Calculated properties

Ru7Ir5 in P3m1 by AM05 → formation energy from the elements -0.03 eV per atom
Cd5Zn3Se2Te6 in R3m, neutral Se interstitial, 48-atom cell, from the pure elements by HSE06 (remark: doubtful: it includes the strain energy of another functional's geometry) → formation energy 0.90 eV
Sr₂SiS₄ in P2₁/m, no. 11, tellurium substituting for sulfur (Te_S) (site 2 of 3), 1 out of 16 by HSE06 → calculated largest energy gap near the Fermi level 3.527 eV, calculated energy separation between the highest filled and lowest empty states 3.527 eV [observed: undoped Sr2SiS4 (monoclinic P21/m): band gap = 4.35 eV (powder, diffuse reflectance)]
In₂LaMg₆ in P4/mmm, no. 123, cadmium substituting for indium (Cd_In), 1 out of 8 by HSE06 → density of states within about 0.4 eV of the Fermi energy 0.323 states/eV per atom
Fe₂Ge, slab model of the (110) surface, roughly 11 Å in thickness, outermost Fe sites occupied by Ru by BEEF-vdW → density of states within about 0.2 eV of the Fermi energy 0.906 states/eV per atom, spin polarization around the Fermi energy -13.23 %, highest spin moment of any atom 2.173 μ_B
wolframite-type ScNbO4 in P2/c, Sb substituting for Nb, 1 in 4 by DD-r2SCANH+SOC → calculated largest energy gap near the Fermi level 5.775 eV, calculated energy separation between the highest filled and lowest empty states 5.775 eV [observed: ScNbO4 (P2/c): optical gap = 4.8 eV (from a fit with excitons, not a Tauc plot, at room temperature, by diffuse reflectance, on a powder)]
Y2Ir4GaGe3 in P-4m2, neutral Y vacancy, 30-atom cell by HSE06 → density of states within about 0.4 eV of the Fermi energy 0.355 states/eV per atom
Cu₉Ag in Pmmm, no. 47, neutral silver vacancy (V_Ag), supercell size: 40 atoms, chemical potential limit: Cu-rich by GGA-PBEsol → formation energy 1.21 eV
Mg₂SrP₂O₈ in P-3, no. 147, (10-11) slab, d_slab = 7.8 Å by GGA-PBEsol → ionization potential (IP) 6.41 eV
MgP₂ in Pna2₁, no. 33 by r²SCAN → θD^el 408.0 K
8H-silicon carbide, lead substituting for silicon (Pb_Si) (site 2 of 4), Pb doping level: 12.5% by DD-PBE0 → calculated largest energy gap near the Fermi level 0.820 eV, calculated energy separation between the highest filled and lowest empty states 0.820 eV [observed: undoped SiC (8H, P63mc): band gap = 2.86 eV (indirect, exciton gap)]
Cu₃Ni in Pm-3m, no. 221 by BEEF-vdW → density of states within about 0.4 eV of the Fermi energy 0.666 states/eV per atom
SnThRb₂S₄ in P2/m, no. 10, strontium substituting for rubidium (Sr_Rb) (site 2 of 2), 1 out of 8 by PET-OMat-S (machine-learned potential) → substitution energy -0.05 eV
L12 Pd3Sn in Pm-3m, Fe substituting for Pd, 1 in 24 by r²SCAN → cell length a 3.998 Å, average of the 12 shortest interatomic distances from the doping site 2.806 Å, change in cell volume per atom -0.304 %
PdNi4Cu4 in I4/mmm, (001) surface, 5.3 Å film by HSE06 → magnetic moment per atom 0.40 Bohr magnetons per atom
AgHS in Ama2, no. 40, (110) slab, d_slab = 4.3 Å by r²SCAN → ionization potential (IP) 5.42 eV